DFT-PBEsol gives trigonal Zn2HgMgO4 (P3m1, #156) a volume of 13.0 Å³ per atom.
OFR2 gives tetragonal ScSrBa2 (P4mm, #99) a calculated band gap of 0.00 eV.
PET-OMat-S (machine-learned potential) predicts that In3AlN3P (Cm) has a formation energy of -0.22 eV per atom.
r2SCAN+rVV10 predicts that monoclinic PdTeO3 (P2_1/m, #11) (+1% biaxial strain in the (001) plane) has an energy relative to the unstrained cell of 0.437 meV/atom and a mean in-plane stress, positive in tension of 0.458 GPa.
DFT-PBEsol gives LaScIn2O6 (R-3) (+0.8% uniaxial strain along [11-20]) a volume of 15.0 Å³ per atom.
DFT-r2SCAN predicts that tetragonal In6Ir (P4/mmm, #123) (-3% biaxial strain in the (001) plane) has a density of states within about 0.2 eV of the Fermi level of 0.456 states/eV per atom and a mean in-plane stress, positive in tension of -2.806 GPa.
PET-OMat-S (machine-learned potential) predicts that hexagonal MoP (P-6m2, #187) (-1% biaxial strain in the (11-20) plane) has a volume of 14.3 Å³ per atom. In experiments on unstrained MoP (P-6m2), the volume is 14.35 Å³/atom (diffraction).
DFT-PBEsol gives trigonal V5HfC3N3 (P3m1, #156) (remark: without LO-TO splitting) a highest zone-center phonon frequency of 745 cm⁻¹.